DFT results

WMoSe4 (P-6m2) (+2.4% biaxial strain in the (0001) plane) was studied in PBE+D3(BJ), where its calculated lowest direct bandgap equals 1.104 eV. In experiments on unstrained WMoSe4 (alloy, P63/mmc), the smallest direct gap is 1.6 eV (80 K, reflectance).